{"formula": "NiZrGeAs", "sg": "P4/nmm", "case": "at a pressure of 2 GPa", "xc": "TASK", "remark": "doubtful: differences from other cells or methods may come from unequal k-meshes, smearings or other settings", "D(E) averaged from about 0.2 eV below to about 0.2 eV above E_F [states/eV per atom]": 0.564, "spin polarization ratio near the Fermi energy [%]": -54.87, "largest local spin magnetic moment μ_spin [μ_B]": 0.283}
{"formula": "Ta₅Al", "sg": "Cmmm", "case": "under uniaxial strain of +2.25% in the [010] direction, other dimensions fixed", "xc": "r²SCAN", "D(E) averaged from about 0.2 eV below to about 0.2 eV above E_F [states/eV per atom]": 0.964, "ΔE vs. the undeformed cell [meV per atom]": 7.396, "tension-positive uniaxial stress [GPa]": 5.995}
{"formula": "Pt₂Mg₃", "sg": "P3̄m1", "xc": "HSE06", "D(E) averaged from about 0.2 eV below to about 0.2 eV above E_F [states/eV per atom]": 0.312, "VRH shear modulus G [GPa]": 35.62, "VRH-averaged elastic modulus E [GPa]": 94.47, "second-order elastic constant C11 [GPa]": 134.6, "second-order elastic constant C12 [GPa]": 70.76, "second-order elastic constant C13 [GPa]": 60.41}
{"formula": "Pd₂NiIn", "sg": "P4/mmm", "case": "keeping the Pd₂AuIn lattice", "xc": "r2SCAN+rVV10", "D(E) averaged from about 0.2 eV below to about 0.2 eV above E_F [states/eV per atom]": 0.761, "average Fermi velocity [10⁵ m/s]": 3.018, "spin polarization ratio near the Fermi energy [%]": -72.12, "largest local spin magnetic moment μ_spin [μ_B]": 0.732}
{"formula": "ordered Ge₁.₅Si₀.₅C₃", "sg": "R3m", "xc": "HSE06", "D(E) averaged from about 0.2 eV below to about 0.2 eV above E_F [states/eV per atom]": 0.112}
{"formula": "MnFeCo₃PtNi₂", "sg": "P2/m", "case": "ε_biax = +3.6% in the (001) plane, all other strains zero", "xc": "r²SCAN", "D(E) averaged from about 0.2 eV below to about 0.2 eV above E_F [states/eV per atom]": 0.631, "spin polarization ratio near the Fermi energy [%]": -53.65, "largest local spin magnetic moment μ_spin [μ_B]": 3.564}
{"formula": "AlB2-type chromium diboride", "case": "ε_biax = +2% in the (0001) plane, all other strains zero", "xc": "BLYP+SOC", "D(E) averaged from about 0.2 eV below to about 0.2 eV above E_F [states/eV per atom]": 0.942, "largest local spin magnetic moment μ_spin [μ_B]": 1.265, "maximum absolute site-resolved orbital moment m_orb [μ_B]": 0.025, "experiment": "CrB2 (P6/mmm): ordered moment 0.5 μB (for Cr, in a cycloidal order, by neutron scattering, on a very thin sample)"}
{"formula": "RhPt2Cu4Ni", "sg": "I4/mmm", "case": "-0.5% biaxial strain in the (001) plane", "xc": "MN15-L", "D(E) averaged from about 0.2 eV below to about 0.2 eV above E_F [states/eV per atom]": 1.197}
{"formula": "Hf₂WS₅Te", "sg": "P3m1", "xc": "LDA", "remark": "doubtful", "D(E) averaged from about 0.2 eV below to about 0.2 eV above E_F [states/eV per atom]": 0.276}
{"formula": "L12 Pt3Ga", "sg": "Pm-3m", "case": "+4.5% shear strain between [110] and [001]", "xc": "r²SCAN", "D(E) averaged from about 0.2 eV below to about 0.2 eV above E_F [states/eV per atom]": 0.629, "average Fermi velocity [10⁵ m/s]": 3.671, "ΔE vs. the undeformed cell [meV per atom]": 9.797, "σ_shear [GPa]": 4.619}
{"formula": "TaMo₂Se₄Te₂", "sg": "P3m1", "xc": "SCAN+rVV10", "D(E) averaged from about 0.2 eV below to about 0.2 eV above E_F [states/eV per atom]": 0.504}
{"formula": "NbC (niobium monocarbide)", "sg": "P6̄m2", "xc": "TPSS", "D(E) averaged from about 0.2 eV below to about 0.2 eV above E_F [states/eV per atom]": 0.849, "average Fermi velocity [10⁵ m/s]": 3.543}
{"formula": "Pd₅Zn", "sg": "P4/mmm", "xc": "r²SCAN", "D(E) averaged from about 0.2 eV below to about 0.2 eV above E_F [states/eV per atom]": 1.343}
{"formula": "Ga₃BP₂Sb₂", "sg": "Cm", "xc": "r²SCAN", "D(E) averaged from about 0.2 eV below to about 0.2 eV above E_F [states/eV per atom]": 0.025}
{"formula": "PtTaNbTe₆", "sg": "Cm", "case": "ε_biax = +3% in the (001) plane, all other strains zero", "xc": "r2SCAN+rVV10", "D(E) averaged from about 0.2 eV below to about 0.2 eV above E_F [states/eV per atom]": 0.243, "ΔE vs. the undeformed cell [meV per atom]": 11.09, "half-trace of the in-plane stress tensor (compression negative) [GPa]": 2.000}
{"formula": "HfPdGa", "sg": "P6̄2m", "xc": "AM05", "remark": "doubtful", "D(E) averaged from about 0.2 eV below to about 0.2 eV above E_F [states/eV per atom]": 0.388}
{"formula": "TiRh₄Zn₂Ge", "sg": "P4/mmm", "case": "ε_biax = +2% in the (001) plane, all other strains zero", "xc": "WC", "D(E) averaged from about 0.2 eV below to about 0.2 eV above E_F [states/eV per atom]": 0.352}
{"formula": "NiCu₂", "sg": "P3̄m1", "xc": "WC", "D(E) averaged from about 0.2 eV below to about 0.2 eV above E_F [states/eV per atom]": 0.608, "average Fermi velocity [10⁵ m/s]": 4.687}
{"formula": "B19 TiPd", "sg": "Pmma", "case": "-3.6% uniaxial strain along [100], other dimensions held", "xc": "PBEsol", "D(E) averaged from about 0.2 eV below to about 0.2 eV above E_F [states/eV per atom]": 1.176, "average Fermi velocity [10⁵ m/s]": 2.880, "ΔE vs. the undeformed cell [meV per atom]": 17.58, "tension-positive uniaxial stress [GPa]": -10.98}
{"formula": "V₄ZnC₂As", "sg": "P6̄m2", "case": "[112̄0] axis strained uniaxially by +1.5%", "xc": "HSE12s", "D(E) averaged from about 0.2 eV below to about 0.2 eV above E_F [states/eV per atom]": 0.407, "ΔE vs. the undeformed cell [meV per atom]": 2.719, "tension-positive uniaxial stress [GPa]": 4.788}
{"formula": "ScNbMnFe", "sg": "P42/mmc", "case": "+1.5% biaxial strain in the (001) plane", "xc": "PBEsol+SOC", "D(E) averaged from about 0.2 eV below to about 0.2 eV above E_F [states/eV per atom]": 0.963, "largest local spin magnetic moment μ_spin [μ_B]": 0.429, "maximum absolute site-resolved orbital moment m_orb [μ_B]": 0.018}
{"formula": "Ge₃S₂Se₂Te₂", "sg": "P3m1", "xc": "TASK", "D(E) averaged from about 0.2 eV below to about 0.2 eV above E_F [states/eV per atom]": 0.473}
{"formula": "CsTiI₃", "sg": "P6₃/mmc", "case": "ε_biax = +2% in the (101̄0) plane, all other strains zero", "xc": "MS-PBEl", "D(E) averaged from about 0.2 eV below to about 0.2 eV above E_F [states/eV per atom]": 0.878, "spin polarization ratio near the Fermi energy [%]": 100, "largest local spin magnetic moment μ_spin [μ_B]": 1.564}
{"formula": "UPd2Ge2", "sg": "I4/mmm", "xc": "rVV10", "remark": "not the ground state", "D(E) averaged from about 0.2 eV below to about 0.2 eV above E_F [states/eV per atom]": 1.337, "spin polarization ratio near the Fermi energy [%]": 45.14, "largest local spin magnetic moment μ_spin [μ_B]": 2.291, "experiment": "ordered moment 1.97 μB (powder, for U, 4.2 K, neutron diffraction)"}
{"formula": "Nb₆C", "sg": "P3̄1m", "xc": "HSE06", "D(E) averaged from about 0.2 eV below to about 0.2 eV above E_F [states/eV per atom]": 0.681}
{"formula": "Nb", "sg": "Im-3m", "case": "-1% uniaxial strain along [001]", "xc": "WC", "D(E) averaged from about 0.2 eV below to about 0.2 eV above E_F [states/eV per atom]": 1.572, "average Fermi velocity [10⁵ m/s]": 5.446}
{"formula": "NiAs-type molybdenum mononitride", "case": "[112̄0]–[11̄00] shear strain: +1.8%", "xc": "MS2", "D(E) averaged from about 0.2 eV below to about 0.2 eV above E_F [states/eV per atom]": 0.463, "average Fermi velocity [10⁵ m/s]": 7.000}
{"formula": "W₂CoAl₃", "sg": "R3̄m", "case": "-1.5% biaxial strain parallel to (0001)", "xc": "LDA (VWN)", "D(E) averaged from about 0.2 eV below to about 0.2 eV above E_F [states/eV per atom]": 0.303}
{"formula": "TiSe₂ (titanium diselenide)", "sg": "P6₃mc", "case": "at a pressure of 3 GPa", "xc": "r2SCAN+rVV10", "remark": "doubtful: the average over energy may be far from the value at the Fermi level itself, and can even change the other way", "D(E) averaged from about 0.2 eV below to about 0.2 eV above E_F [states/eV per atom]": 0.285}
{"formula": "ZrTa₂Fe₃", "sg": "P4/mmm", "case": "ε_biax = +2.4% in the (001) plane, all other strains zero", "xc": "PBEsol", "D(E) averaged from about 0.2 eV below to about 0.2 eV above E_F [states/eV per atom]": 0.781, "spin polarization ratio near the Fermi energy [%]": 60.50, "largest local spin magnetic moment μ_spin [μ_B]": 0.969, "magnetocrystalline anisotropy energy (positive for an easy axis) [meV per atom]": 0.013, "magnetocrystalline anisotropy energy density (positive for an easy axis) [MJ/m³]": 0.142, "orbital part of the moment on the most strongly magnetic element [μ_B]": 0.029}
{"formula": "CrP₂Se₆", "sg": "R3", "case": "-1.5% biaxial strain parallel to (0001)", "xc": "GAM", "D(E) averaged from about 0.2 eV below to about 0.2 eV above E_F [states/eV per atom]": 0.516, "spin polarization ratio near the Fermi energy [%]": 76.82, "largest local spin magnetic moment μ_spin [μ_B]": 3.082}
{"formula": "TiMnSb", "sg": "P4/nmm", "xc": "M11-L", "D(E) averaged from about 0.2 eV below to about 0.2 eV above E_F [states/eV per atom]": 0.471}